Simulation summary

According to PBE, Al5V2 [P4/mbm] (+1% equibiaxial strain in (001)) has a density of states within about 0.4 eV of the Fermi energy of 0.613 states/eV per atom.

According to PW91, a sheet of MoW3Te8 has an ionization potential of 4.81 eV.

According to PBEsol, NiPt2Co [R-3m] has an atomic volume of 13.0 A^3/atom.

According to PBEsol, NiPd [P-3m1] has a density of states within about 0.2 eV of the Fermi energy of 1.962 states/eV per atom, a Fermi velocity averaged over the Fermi surface of 2.055 10⁵ m/s, a spin polarization near E_F of -74.10 % and a largest on-site spin moment of 0.786 Bohr magnetons.

At the PBEsol level, LaZn2Pt3 [Cmmm] (+1.6% uniaxial strain along [010]) (remark: doubtful: the k-mesh, or the interpolation on it, may be too coarse) shows a density of states within about 0.2 eV of the Fermi energy of 0.522 states/eV per atom.

At the SevenNet-l3i5+D3(BJ) (machine-learned potential) level, NaKH2O2 [Pm] shows a heat of formation of -1.36 eV atom⁻¹.

According to PBE+D3(BJ), HfSSe [P3m1] (-0.5% equibiaxial strain in (0001)) has an atomic volume of 22.7 A^3/atom.

At the HSEsol level, a sheet of ScBiSe2Te shows a calculated bandgap energy of 1.21 eV.

According to PBEsol, PbRbI2Br [Pmmm] (relaxed from P21/m) has a mass density of 4.820 g/cm³, a mean distance to the closest neighbouring atom of 3.264 Å, a cell length a of 4.498 Å, a cell parameter along the b axis of 5.789 Å, a unit-cell parameter c of 8.287 Å and a smallest separation between any lead atom and another atom of 2.894 Å.

As measured, unstrained GaSe (P63/mmc) has a volume of 24.24 Å³/atom (diffraction). At the r2SCAN level, GaSe [I4/mcm] (-1.2% uniaxial strain along [110]) shows an atomic volume of 23.6 A^3/atom.

As measured, LiCl (Fm-3m) has an electronic permittivity of 2.68 and a refractive index of 1.662 (at 589.3 nm, immersion method). According to PBE+D3(BJ), rock-salt lithium chloride [Fm-3m] has an average electronic part of the relative permittivity of 3.020, a n_avg (long-wavelength limit, mean over directions) of 1.738 and a birefringence Δn (n_e − n_o) of 0.000.

At the PBEsol level, Ni7Ge2Si2 [P3m1] (P = 2 GPa) shows a density of states within about 0.4 eV of the Fermi energy of 0.505 states/eV per atom.

At the PBEsol level, Cu3In2AlO6 [P-3m1] (+1% biaxial strain in the (10-10) plane) shows an electron band mass of 0.53 m_0.

At the PBE0@PBE level, LuYMgO4 [I4mm] shows a calculated bandgap energy of 5.70 eV.

At the LDA level, WMoTe4 [P-6m2] shows an electron band mass of 0.50 m_0.

At the PBE level, In7PAs3Sb3 [Imm2] (-1% equibiaxial strain in (001)) shows a strain-induced change in total energy of 1.264 meV/atom and a ⟨σ_∥⟩ (tension positive) of -0.628 GPa.

When BN (P63/mmc) is measured, the formation enthalpy is -1.3 eV/atom (298 K, NIST-JANAF thermochemical tables). According to rev-vdW-DF2, h-boron nitride has a heat of formation of -1.37 eV atom⁻¹.

At the WC level, a sheet of In2SeS (both in-plane lattice constants changed by +1.2%) shows a calculated bandgap energy of 1.53 eV.

According to SevenNet-l3i5 (machine-learned potential), In5AlP6 [Cm] has a B_0 of 63 GPa.

According to r2SCAN+rVV10, Sn2Ge7Si3 [P3m1] (remark: doubtful: it includes the strain energy of another functional's geometry) has a heat of formation of 0.10 eV atom⁻¹.

Experimentally, unstrained Si3N4 (P31c) has an optical gap of 5.6 eV (powder, diffuse reflectance edge). According to RPBE, alpha-Si3N4 [P31c] (+0.8% biaxial strain in the (10-10) plane) has a calculated bandgap energy of 4.68 eV.

At the PBEsol level, Li2TiMoO4 [P-6m2] (on the lattice of Li2HfMoO4) shows a mean distance to the closest neighbouring atom of 2.060 Å and an avg. NN distance at the Ti site (6 neighbors) of 2.096 Å.

When ZrC (Fm-3m) is measured, the volume is 12.98 Å³/atom (298 K, diffraction). At the PBE level, rock-salt ZrC [Fm-3m] shows an atomic volume of 13.2 A^3/atom.

According to CHGNet 0.3.0 (machine-learned potential), Al3PAs2 [Imm2] (remark: without LO-TO splitting) has a highest optical phonon frequency at Γ of 317 1/cm.

At the optB88-vdW level, TiCe2O6 [P-3m1] shows a calculated bandgap energy of 1.03 eV.

According to r2SCAN, In7Cu2Ag2Au [P2] (P = 2 GPa) has a cell length a of 5.310 Å, a cell parameter along the b axis of 9.529 Å, a unit-cell parameter c of 5.395 Å, a mass density of 9.291 g/cm³, a mean distance to the closest neighbouring atom of 2.775 Å and a shortest Au nearest-neighbour distance of 2.806 Å.

According to PBE, WC-type vanadium mononitride [P-6m2] (remark: doubtful) has a density of states within about 0.2 eV of the Fermi energy of 0.150 states/eV per atom.

At the PBEsol level, GaAlN2 [Pmc21] (on the lattice of InAlN2) (remark: without LO-TO splitting) shows a highest optical phonon frequency at Γ of 587 1/cm.

At the CHGNet 0.3.0 (machine-learned potential) level, Ba2FeNbO6 [Amm2] (-1.5% biaxial strain in the (001) plane) shows a strain-induced change in total energy of 3.963 meV/atom and a ⟨σ_∥⟩ (tension positive) of -3.156 GPa.

At the PBE+D4 level, Cu2BaPBr [I4mm] (remark: doubtful: it includes the strain energy of another functional's geometry) shows a heat of formation of -0.74 eV atom⁻¹.

At the PBEsol level, Al3Ga2InAs6 [Cm] (-1% equibiaxial strain in (001)) shows an atomic volume of 23.4 A^3/atom.

According to MS2, a sheet of Mo2W2S5Se3 (uniaxial ΔL/L_0 = +1.2% along the in-plane direction orthogonal to a shortest lattice vector) has an electron band mass of 0.39 m_0.